First-principles data

NaCl-type InAs, +0.8% uniaxial strain along [110] by PBEsol → volume per atom 23 Å3/atom [experimental value: unstrained InAs (F-43m): volume 27.79 Å³/atom (diffraction)]
TaNbN2 (P-6), +2% uniaxial strain along [0001] by PBEsol → volume per atom 11 Å3/atom
MgZn4S5 (R3m), at 8 GPa by BLYP → volume per atom 20 Å3/atom
Ge (Pm-3m), at 10 GPa by PBE → volume per atom 18 Å3/atom [experimental value: Ge (Fd-3m) at ambient pressure: volume 22.63 Å³/atom (diffraction)]
antipolar orthorhombic ZrO2 by PBEsol → volume per atom 12 Å3/atom [experimental value: ZrO2 (P21/c): volume 11.73 Å³/atom (298 K, diffraction)]
FeAlO3 (R32), at 4 GPa by PET-OMat-S (machine-learned potential) → volume per atom 9 Å3/atom [experimental value: FeAlO3 (Pna21) at ambient pressure: volume 9.82 Å³/atom (30 K, diffraction)]
HfTiMo2CN3 (P3m1), +2.4% uniaxial strain along [1-100] by PBE → volume per atom 11 Å3/atom
delta′-NbN (P63/mmc), started as NiAs type by MACE-MPA-0 (machine-learned potential) → volume per atom 11 Å3/atom [experimental value: volume 10.55 Å³/atom (diffraction)]
CuBiO3 (R-3c) by PBE → volume per atom 14 Å3/atom
TiN, +0.5% uniaxial strain along [110] by PET-OMAD-S (machine-learned potential) → volume per atom 9 Å3/atom [experimental value: unstrained TiN (Fm-3m): volume 9.51 Å³/atom (diffraction)]
La4V6O19 (C2) by PBE+U → volume per atom 12 Å3/atom
CsCl-type MgAu, at 5 GPa by PET-MAD-S 1.6 (machine-learned potential) → volume per atom 17 Å3/atom [experimental value: MgAu (Pm-3m) at ambient pressure: volume 17.31 Å³/atom (diffraction)]